Simulation summary

At the r²SCAN+SOC level, monoclinic Nb₄Zr in C2/m shows a DOS near E_F (about ±0.2 eV) of 1.508 states/eV per atom.
At the HSE06 hybrid DFT level, Sr4ZnIn in P4/mmm shows a V/N of 40.1 Å³ per atom.
At the r²SCAN+SOC level, orthorhombic SnCa₂Sb₂ in Immm shows a calculated E_gap of 0.00 eV.
According to DFT (PBEsol), rhombohedral Lu₄S in R-3m has a bulk modulus of 57 GPa.
At the r²SCAN+rVV10 level, WMo2STe4Se in Cm shows a crystal density of 7.648 g cm⁻³, an average nearest-neighbor distance of 2.572 Å, a unit cell dimension a of 17.78 Å, a lattice parameter b of 3.436 Å, a c of 7.344 Å and an interaxial angle β in the conventional cell of 105.1 degrees.
According to vdW-DF-C09, monoclinic PbCO₂Cl in C2/m (+2% isotropic strain within the (010) plane) has an elastic strain energy of 3.965 meV/atom and a mean in-plane stress (negative in compression) of 1.874 GPa.
At the AM05 level, rhombohedral NbLaCa₂O₆ in R3 shows a ⟨ε_∞⟩ of 4.522, a zero-frequency electronic refractive index (directional average) of 2.127 and an optical anisotropy Δn (n_e − n_o) of -0.056.
At the r2SCAN meta-GGA level, monoclinic magnesium antimonate in C2/m shows a formation energy per atom of -1.74 eV/atom. When MgSb2O6 (P42/mnm) is measured, the formation enthalpy is -1733 kJ/mol (at 298 K, from the Gibbs energy and entropy).
At the DFT (PBEsol) level, Ge2ZnS2Te in P3m1 shows a lowest zone-centre optic mode frequency (negative when imaginary) of 43.53 cm-1.
At the SCAN+rVV10 level, trigonal Zr₄S₃Se₂Te₃ in P3m1 shows a calculated E_gap of 0.00 eV.
According to DFT (PBEsol), hexagonal PdTiGe in P-62m (+1% [11-20] uniaxial strain, lateral dimensions fixed) has a DOS near E_F (about ±0.2 eV) of 0.544 states/eV per atom, an elastic strain energy of 1.147 meV/atom and an axial stress under uniaxial loading (tensile positive) of 2.480 GPa.
According to DFT (PBEsol), monoclinic TiIn₂F₆ in C2/m (shear strain of +3% between the [001] and [010] directions) (remark: without LO-TO splitting) has a maximum zone-center phonon frequency (no LO-TO splitting) of 574 cm-1.
At the DFT (PBEsol) level, diamond (carbon) shows a lattice thermal conductivity at 300 K, averaged over x, y and z of 2324 W/(m·K) and a mean κ_lat of the monoisotopic crystal at T = 300 K of 3219 W/(m·K). In the lab, C (Fd-3m) shows a thermal conductivity of 2000 W/(m K) (diamond).
At the GW (G0W0 from r²SCAN) level, rhombohedral Al₄PAs₃ in R3m (pressurized to 2 GPa) shows a calculated smallest valence-to-conduction band gap at the same k-point of 3.021 eV.
At the SOGGA level, tetragonal barium titanium oxide in P4mm (-2.4% isotropic strain within the (110) plane) shows a lowest zone-centre optic mode frequency (negative when imaginary) of -114.3 cm-1, a ⟨ε_∞⟩ of 6.723 and a zero-frequency electronic refractive index (directional average) of 2.593. As measured, unstrained BaTiO3 (P4mm) has an electronic permittivity of 5.76 (square of refractive index) and a refractive index of 2.4 (average).
At the SOGGA11 level, cubic InLuFr₂I₆ in Fm-3m shows a calculated E_gap of 3.66 eV.